Calculated properties

HSE06 predicts that the L12 Pt3In (311) surface (3.6 Å thick film) has an electronic density of states near the Fermi level (within about 0.2 eV) of 0.315 states/eV per atom.

PBEsol predicts that the (110) surface of TiIrCuAl (F-43m) (8.5 Å film) has an electronic density of states near the Fermi level (within about 0.2 eV) of 0.741 states/eV per atom.

r2SCAN predicts that a neutral missing tungsten atom in cubic HfWCr4 (F-43m, No. 216) (24-atom supercell, referenced to the pure elements) has an energy of formation of 4.55 eV.

MACE-MPA-0 (machine-learned potential) predicts that tetragonal Ba4Pt4In2SnPbGe8 (I4mm, No. 107) has a transverse wave speed c_T in a polycrystalline solid of 1.774 km/s and a θ_D from elastic constants of 204.2 K.

LDA gives orthorhombic MnFe3Co3 (Fmm2, No. 42) an electronic density of states near the Fermi level (within about 0.4 eV) of 1.401 states/eV per atom, an electron spin polarization in an energy window around E_F of -21.49 % and a largest on-site spin moment of 2.402 μB.

DD-r2SCANH predicts that a tellurium atom occupying a bromine lattice site in trigonal RbMgSbBr6 (P312, No. 149) (doped with 5.56% tellurium) (remark: doubtful) has a theoretical widest gap in the density of states around E_F of 2.719 eV.

HSE06 gives the monoclinic Rb2NaMnO4 (010) surface (P21/m, No. 11) (14.9 Å thick film) a magnetic moment per atom of 0.25 μ_B/atom.

HSE06 gives the (110) surface of Mg3AgCu2 (P4/mmm) (8.8 Å film) a WF of 3.81 eV.

HSE06 gives a neutral missing sulfur atom in orthorhombic Cs2Cu2SSe (Amm2, No. 38) (simulation box of 36 atoms) a theoretical widest gap in the density of states around E_F of 1.968 eV and a theoretical E_LUMO − E_HOMO of 1.968 eV.

r2SCAN gives a neutral Ti-on-Mo antisite in Ti2MoAu (P4/mmm) (32-atom cell) a mean outward NN displacement Δr around the defect of 0.065 Å and a maximum displacement of a host atom from its unrelaxed position of 0.066 Å.

PET-OMAD-S (machine-learned potential) gives wurtzite mercury telluride a Hill shear modulus of 10.02 GPa, an E_Hill of 27.62 GPa, an elastic stiffness constant C11 of 51.77 GPa, an elastic stiffness constant C12 of 35.84 GPa, an elastic stiffness constant C13 of 25.36 GPa and an elastic stiffness constant C33 of 63.82 GPa. As measured, HgTe (F-43m) has a shear modulus of 14.7 GPa and a Young's modulus of 39.4 GPa (290 K, Hill average from single-crystal stiffnesses).

PBEsol predicts that an arsenic atom occupying a silicon lattice site (5-fold site) in tetragonal Ca2Pt7GaSi3 (I-4m2, No. 119) (1 out of 6) has an energy of substitution of 0.95 eV.

r2SCAN+rVV10 predicts that a zinc atom occupying a platinum lattice site (site 2 of 4) in tetragonal Zr2NbPt9 (P4/mmm, No. 123) (1 out of 18) has an energy of substitution of 1.78 eV.

r2SCAN predicts that a manganese atom occupying a zinc lattice site in B3 zinc oxide (1 out of 27) has an energy of substitution of -0.43 eV.

PET-OMAD-S (machine-learned potential) gives the orthorhombic Y2AgSe (110) surface (Cmcm, No. 63) (3.9 Å thick film) a specific surface energy of 1.11 J/m^2.

MVS gives the monoclinic Y6BSe3S2 (010) surface (C2/m, No. 12) (17.6 Å thick film) an electronic density of states near the Fermi level (within about 0.2 eV) of 0.376 states/eV per atom.

HISS gives the orthorhombic YNbN2O (010) surface (Pmc21, No. 26) (6.2 Å thick film) a theoretical minimum vertical band gap of 3.419 eV.

HISS predicts that the orthorhombic HgGeSe (100) surface (Pmn21, No. 31) (7.8 Å thick film) has a theoretical minimum vertical band gap of 0.971 eV.

HSE06 predicts that tetragonal LaIr2GaGe (P4/nmm, No. 129) has a theoretical bandgap energy of 0.00 eV.

PBEsol gives hexagonal La3Rh2In3 (P-62m, No. 189) a formation enthalpy of -0.62 eV per atom.

BEEF-vdW gives Nb4Cu8AlGa3 (I4/mmm) a formation enthalpy of -0.04 eV per atom.

SevenNet-0 (machine-learned potential) predicts that the hexagonal Ni3GeSi (11-20) surface (P-6m2, No. 187) (7.6 Å thick film) has a specific surface energy of 1.21 J/m^2.

revTPSS predicts that a neutral native carbon interstitial in cubic Cs2LiCoC6N6 (Fm-3m, No. 225) (simulation box of 32 atoms) has a theoretical widest gap in the density of states around E_F of 2.152 eV and a theoretical E_LUMO − E_HOMO of 2.152 eV.

PBEsol predicts that the monoclinic Zr8CN2 (001) surface (C2/m, No. 12) (14.6 Å thick film) has an electronic density of states near the Fermi level (within about 0.2 eV) of 0.938 states/eV per atom.